double perovskite strontium aluminum tantalate
functional: PBEsol
remark: doubtful: two programs disagree under PBEsol
imaginary part of the refractive index at 193 nm: 0.565

SbPS2Se2 (P1, triclinic)
functional: PBEsol
frequency of the lowest Γ-point optical mode (negative values denote imaginary frequencies): 43.06 cm^-1

Pb4MnSe4Te (I-4)
functional: PET-OMat-S (machine-learned potential)
Hill shear modulus: 13.03 GPa
Young's modulus (Voigt–Reuss–Hill average): 34.44 GPa
elastic stiffness c11: 59.39 GPa
elastic stiffness c12: 26.30 GPa
elastic stiffness c13: 23.51 GPa
elastic stiffness c33: 35.02 GPa

InGaNSb (P3m1, trigonal), under 6 GPa
functional: r²SCAN
calculated energy gap: 0.00 eV

Cs3K2AuBi2 (R-3m, rhombohedral)
functional: r²SCAN
volume: 43.4 Å3/atom

Sc3Pd2Hg (P4/mmm, tetragonal)
functional: PET-OMat-S (machine-learned potential)
Hill shear modulus: 28.16 GPa
Young's modulus (Voigt–Reuss–Hill average): 76.89 GPa
elastic stiffness c11: 125.9 GPa
elastic stiffness c12: 79.95 GPa
elastic stiffness c13: 86.27 GPa
elastic stiffness c33: 103.9 GPa

Mg4ZnSe5 (R-3m), on the lattice of Cd4ZnSe5
functional: HSE06
calculated smallest direct gap: 2.108 eV

K3Na2AuO2Te (P-4m2, tetragonal), under biaxial strain of -2% in the (001) plane
functional: r²SCAN
volume: 26.0 Å3/atom

Ca2CrO3I (P4/nmm, tetragonal)
functional: PET-OMat-S+D3(BJ) (machine-learned potential)
remark: without LO-TO splitting
highest phonon wavenumber at q = 0 (without LO–TO splitting): 694 cm^-1

defect zinc blende Si3P4
functional: PET-OMat-S (machine-learned potential)
volume: 18.8 Å3/atom

AgCu2SnSe4 (I-42m)
functional: r²SCAN
calculated energy gap: 0.00 eV

CrV2MoO6 (R3, rhombohedral), under biaxial strain of -0.8% in the (0001) plane
functional: HSE06
remark: doubtful
magnetic moment: 0.00 Bohr magnetons per atom

SnS2 (tin disulfide) (P-6m2, hexagonal)
functional: HLE16
absorption edge at α = 10 μm⁻¹: 2.538 eV
reflectance (589 nm): 24.46 %
real refractive index (589 nm): 2.956
imaginary part of the refractive index at 589 nm: 0.058
real refractive index (193 nm): 2.725
imaginary part of the refractive index at 193 nm: 1.632
lab value: SnS2 (P-3m1): refractive index = 2.16 (at 589 nm, least principal value)

MgCo6GaC2 (Fm-3m, cubic)
functional: PET-OMat-S (machine-learned potential)
frequency of the lowest Γ-point optical mode (negative values denote imaginary frequencies): 86.41 cm^-1

Co2PtNi (P4/mmm, tetragonal), (001) biaxial strain, ε∥ = -2.4%, ε⊥ = 0
functional: PBEsol+DMFT
largest long-lived d-shell local moment in the paramagnetic state: 1.007 μB
largest instantaneous d-shell magnetic moment: 1.678 μB
QP mass enhancement: 2.463

KPH (P1, triclinic), -3% [100] uniaxial strain
functional: PBEsol
largest K–ligand distance in the first coordination shell: 2.690 Å
mean strain normal to the load axis: 0.004 %

Mo4V (I4/m, tetragonal)
functional: r²SCAN
volume: 15.2 Å3/atom

MnZn2 (P4/mmm, tetragonal)
functional: TM
remark: not the ground state
D(E) averaged from about 0.2 eV below to about 0.2 eV above EF: 0.671 states/eV per atom
average Fermi velocity: 4.496 10⁵ m/s
spin polarization P close to the Fermi level: -49.36 %
largest single-site spin moment (m_max): 3.011 μB

Ta2Ir (I4/mmm), +1% uniaxial strain along [001]
functional: PBEsol
D(E) averaged from about 0.2 eV below to about 0.2 eV above EF: 0.905 states/eV per atom
average Fermi velocity: 4.000 10⁵ m/s
energy difference ΔE with respect to the unstrained lattice: 1.179 meV atom⁻¹
uniaxial stress σ (positive in tension): 2.561 GPa

In3GaPAs3 (Cm, monoclinic), under biaxial strain of +2% in the (001) plane
functional: PBEsol
volume: 26.6 Å3/atom

KAuCdS2 (P2/c)
functional: PBEsol
remark: without LO-TO splitting
highest phonon wavenumber at q = 0 (without LO–TO splitting): 342 cm^-1

PbMg3SeTe3 (Pmm2, orthorhombic)
functional: PBEsol
calculated smallest direct gap: 1.806 eV

SbSeBr (P3m1)
functional: r2SCAN+D3(BJ)
calculated smallest direct gap: 1.127 eV

C16H11BrO (P1, triclinic)
functional: rVV10
bulk modulus: 13 GPa

LaCoZn3 (Pm-3m, cubic), under 15 GPa
functional: r²SCAN
remark: doubtful
spin polarization P close to the Fermi level: 5.17 %
largest single-site spin moment (m_max): 0.585 μB

face-centered cubic palladium, under biaxial strain of +0.75% in the (111) plane
functional: PBEsol
D(E) averaged from about 0.2 eV below to about 0.2 eV above EF: 2.231 states/eV per atom
average Fermi velocity: 2.960 10⁵ m/s
energy difference ΔE with respect to the unstrained lattice: 1.360 meV atom⁻¹
average in-plane stress (σxx + σyy)/2 (tensile > 0): 1.993 GPa

Ta5W4Mo (P4/mmm, tetragonal)
functional: EAM (force field)
volume: 16.8 Å3/atom

W2Au10Zn3Pd (Amm2, orthorhombic)
functional: BEEF-vdW
D(E) averaged from about 0.4 eV below to about 0.4 eV above EF: 0.491 states/eV per atom

V5Pd (P4/mmm, tetragonal), under biaxial strain of +1.6% in the (001) plane
functional: r2SCAN+rVV10
D(E) averaged from about 0.2 eV below to about 0.2 eV above EF: 1.043 states/eV per atom

Zr4Ni7Ge6 (Im-3m, cubic)
functional: r²SCAN
volume: 14.5 Å3/atom

VTa3C3Si (R3m)
functional: SG4
calculated energy gap: 0.00 eV

LaAgTiO4 (P4/nmm, tetragonal), under 3 GPa
functional: PBEsol
volume: 12.7 Å3/atom
lab value: LaAgTiO4 (P4/nmm) at ambient pressure: volume = 13.31 Å³/atom (diffraction)